DFT results

compound & space group & case & functional & bulk modulus [GPa] & observed \\
\hline
CdHgSe$_2$ & P3m1 & - & PBEsol & 52 & - \\
zinc silicon nitride & R$\bar{3}$m & +2% equibiaxial strain in (11$\bar{2}$0) & PBEsol & 217 & - \\
cubic boron monoarsenide & - & +1% equibiaxial strain in (001) & PBEsol & 133 & unstrained BAs (zinc blende, F-43m): bulk modulus = 148 GPa \\
KO$_3$Cl phase II & - & - & PBEsol & 16 & - \\
TiZrC$_2$ & I4$_1$/amd & - & PET-MAD-S 1.6 (machine-learned potential) & 216 & - \\
ScInN$_2$ & R$\bar{3}$m & +5.4% shear deformation between [0001] and [1$\bar{1}$00] & PBEsol & 194 & - \\
PdPt3 & Pm-3m & - & PBEsol & 273 & - \\
Al$_2$SbAs & P$\bar{4}$m2 & - & PET-OMAD-S (machine-learned potential) & 58 & - \\
AgCuAl2 & P3m1 & - & r2SCAN & 108 & - \\
In$_2$GaN$_3$ & P$\bar{3}$m1 & +1% equibiaxial strain in (0001) & PBEsol & 179 & - \\
metallic rhodium & - & - & PBEsol & 297 & bulk modulus = 282 GPa (fcc) \\